Task: estimate the DFT (PBEsol) result for HfTaC2 [P4/mmm] (remark: without LO-TO splitting).
Answer: highest Γ-point phonon frequency 646 cm-1

Q: What does WC give for c-boron arsenide ((001) biaxial strain, ε = -1.5%)?
A: The electron effective mass m* is 0.29 mₑ.

Task: estimate the DFT (PBEsol) result for ruthenium dioxide [P4_2/mnm] ((001) biaxial strain, ε = +3%).
Answer: density of states N(E) averaged over approximately EF ± 0.2 eV 0.755 states/eV per atom, Drude plasma energy ħω_p averaged over directions 3.615 eV, Drude ħω_p (ab-plane component) 3.640 eV, bare c-axis plasma frequency ωp,c 3.563 eV, directionally averaged resistivity–mean free path product 10.71 10⁻¹⁶ Ω m² and ρλ perpendicular to the c-axis 11.02 10⁻¹⁶ Ω m²
Experimentally, RuO2 (P42/mnm) has a plasma energy of 3.16 eV (in the basal plane, for light polarised along a, at 10 K and at room temperature, from optical reflectivity, on a single crystal). Experimentally, unstrained RuO2 (P42/mnm) has a plasma energy of 5.22 eV (Drude term of Drude-Lorentz fit, bulk).

Task: estimate the DFT (PBEsol) result for TiNbC [R3m].
Answer: density of states N(E) averaged over approximately EF ± 0.2 eV 0.732 states/eV per atom, mean Fermi speed 3.335 10⁵ m/s, G_VRH 32.56 GPa, Young's modulus (Voigt–Reuss–Hill average) 92.23 GPa, elastic stiffness constant C11 329.9 GPa and elastic stiffness constant C12 134.8 GPa

Task: estimate the DFT (PBEsol) result for fluorite-type AuIn2 (uniaxial strain ∥ [001]: -1%).
Answer: ab-plane electron-phonon resistivity at 300 K 7.651 micro-ohm cm, c-axis electron-phonon resistivity at 300 K 7.910 micro-ohm cm, EPC constant λ 0.391 and electron mean free path (EMFP) at 300 K 15.37 nm
Experimentally, unstrained AuIn2 (Fm-3m) has a resistivity of 6.3 μΩ cm (273 K).

Task: estimate the GFN1-xTB (tight binding) result for B2NP [I-42d].
Answer: electron effective mass m* 0.69 mₑ

Task: estimate the PET-MAD-S 1.6 (machine-learned potential) result for zinc-blende boron phosphide [F-43m].
Answer: total energy per atom referenced to the wurtzite (B4) structure -24.69 meV/atom

Task: estimate the DFT (PBEsol) result for hcp Ag [P63/mmc] (at 3 GPa).
Answer: ΔV/V -2.353 %

Task: estimate the PET-OMat-S+D3(BJ) (machine-learned potential) result for 2H-SiC [P63mc] (-2.25% biaxial strain in the (10-10) plane, other dimensions held).
Answer: minimum optical phonon frequency ω_min at the Γ point (imaginary modes negative) 245.7 cm-1

Task: estimate the DFT (PBEsol) result for silver aluminate [P6_3/mmc] (under 8 GPa).
Answer: minimum optical phonon frequency ω_min at the Γ point (imaginary modes negative) 40.84 cm-1, isotropic average of the lattice thermal conductivity tensor at 300 K 59.42 W m-1 K-1, lattice thermal conductivity κ⊥ (normal to c) at 300 K 65.48 W m-1 K-1, lattice thermal conductivity κL along c at 300 K 47.30 W m-1 K-1 and directionally averaged lattice thermal conductivity at 300 K without isotope scattering 60.22 W m-1 K-1

Q: What does PBEsol on HSE06 bands + spin-orbit coupling give for GeSiC2 [R3m] ((0001) biaxial strain, ε = +1.6%) (remark: doubtful)?
A: The direction-averaged μe at 300 K is 654.8 cm²/Vs, the electron mobility at 300 K averaged over directions in the strained plane is 575.7 cm²/Vs, the electron mobility perpendicular to the strained plane at 300 K is 813.0 cm²/Vs, the orientation-averaged mobility of holes at 300 K is 318.2 cm²/Vs, the average hole drift mobility in the plane of strain at 300 K is 448.8 cm²/Vs and the hole mobility perpendicular to the strained plane at 300 K is 56.88 cm²/Vs.

Q: What does PBEsol+D3 give for β-silver iodide (under 2 GPa)?
A: The cell volume per atom is 30.9 A^3/atom.
Experimentally, AgI (P63mc) at ambient pressure has a volume of 34.03 Å³/atom (diffraction).